GePtZr [F-43m, cubic] was studied in Meep, on r²SCAN with the gap of HSE06, where its wire-grid extinction ratio at 365 nm equals 48.4 dB and its wire-grid transmittance at 365 nm equals 58 %. Within isotropic Eliashberg theory in r²SCAN, Pd3Se2 [R32, rhombohedral] is found to have a superconducting temperature by isotropic Eliashberg theory of 0.0 K. Within r2SCAN, Be2MgP2 [P-3m1, trigonal] is found to have a theoretical band gap of 1.04 eV. GaLiO4Zn2 [I-42m, tetragonal] was studied in r2SCAN, where its shear modulus equals 45 GPa and its Young's modulus equals 119 GPa. Within r2SCAN, the ordered AlSb0.5As0.5(103) surface [I-42d, tetragonal] is found to have a surface energy of 0.88 J/m2. Within r²SCAN+U, NaNi2O4 [P2/m] is found to have a shear modulus of 43 GPa and a Young's modulus of 113 GPa. LiSi2As3 [Cmc21] was studied in r²SCANh, where its net magnetic moment equals 0.00 μB/atom. ordered KIn0.5Ga0.5Sn2 [P212121, orthorhombic] was studied in strained cells' levels (r²SCAN, without spin-orbit coupling), where its electrons' deformation potential equals 2.7 eV. KAuO2 (potassium aurate) [Cmce, orthorhombic] was studied in r2SCAN, where its volume equals 16.5 Å³/atom. Measurements on KAuO2 (Pmmm) find a volume of 15.75 Å³/atom (diffraction). KFePtO4 [Pmmn] was studied in r²SCAN+U, where its net magnetic moment equals 0.00 μB/atom. hexagonal vanadium diboride (spin-orbit: if heavy) was studied in isotropic Eliashberg theory in r²SCAN, where its superconducting temperature by isotropic Eliashberg theory equals 0.0 K. Within HSE06, Ac3Al2LiO15Sr2Ta2 [R-3c, rhombohedral] is found to have a theoretical least direct gap of 5.36 eV. Within r2SCAN, the AsHf4Si3Te4(001) surface [P-42m, tetragonal] is found to have a surface energy of 0.06 J/m2. Within DEVSIM on a coarser mesh, from AMSET on HSE06's bands, PbSe3 [P21/m, monoclinic] (remark: with a gap too narrow to bar tunnelling) is found to have an on-current of the ring's n-type transistor of 911 μA/μm and an on-current of the ring's p-type transistor of 885 μA/μm. Within r²SCAN+rVV10, AgBi2S3Se2SnTl [R3m, rhombohedral] is found to have a shear modulus of 19 GPa and a Young's modulus of 50 GPa. AsCdInS [R3m, rhombohedral] was studied in HSE06+D3, where its theoretical least direct gap equals 1.00 eV, its density equals 5.34 g/cm³ and its energy above competing phases equals 22 meV/atom. The (103) surface of HfTiNb4 [P4/mmm] was studied in r2SCAN, where its work function equals 4.52 eV. CaMg2Pd [Cmcm, orthorhombic] was studied in r2SCAN, where its Fermi velocity equals 6.67 10⁵ m/s. Within r²SCAN+U, Mn2FeO3 [Cmcm] is found to have a formation energy of -1.77 eV/atom. TiSe2 (titanium diselenide) [P63/mmc, hexagonal] was studied in r²SCAN+D4, where its formation energy equals -1.17 eV/atom. The (110) surface of Ti7MnFe16Si8 [I4mm] was studied in r2SCAN, where its surface energy equals 2.49 J/m2. Within r2SCAN, the (10-11) surface of ZrNb8 [R-3] is found to have a surface energy of 2.27 J/m2. Within r²SCAN+U, LiMoO2 [R-3m] is found to have a shear modulus of 36 GPa and a Young's modulus of 98 GPa. Within r²SCAN+DMFT at 600 K with a fixed double counting, paramagnetic, with an assumed rate for phonons, CuAl2-type iron distannide (double counting: fixed, bands: r2scan, kelvin: 600) is found to have a resistivity at 600 K by DMFT of 136 μΩ cm. Within phonons alone in PBEsol, at 300 K, B2N2ScZr2 [R-3m, rhombohedral] is found to have a mean free path of electrons at 300 K of 15.7 nm. Ta3C2P [R3m] was studied in r²SCAN with spin-orbit coupling, where its mean spin splitting at the Fermi level in r2SCAN equals 54 meV. GaNOZn [P3m1, trigonal] was studied in G₀W₀@r²SCAN (with r²SCAN's spin-orbit coupling added), where its theoretical least direct gap by G0W0 with spin-orbit coupling equals 3.08 eV and its theoretical excess of the least direct gap over the band gap by G0W0 with spin-orbit coupling equals 0.00 eV. AlBaO6TiY [Cm, monoclinic] was studied in r2SCAN, where its density equals 5.74 g/cm³, its energy above competing phases equals 85 meV/atom and its cohesive energy equals 6.59 eV/atom. Within r²SCANh, Bi2NbRb7Sb2 [P21, monoclinic] is found to have a formation energy of -0.49 eV/atom. GdTiNbO6 [Pna21] was studied in HSE06, where its theoretical band gap equals 4.67 eV. Within r2SCAN, the CaCu2Ga8(102) surface [I4/mmm, tetragonal] is found to have a work function of 4.02 eV. Within r2SCAN, Ru4Si3Ti [I41/amd, tetragonal] is found to have a volume of 12.7 Å³/atom.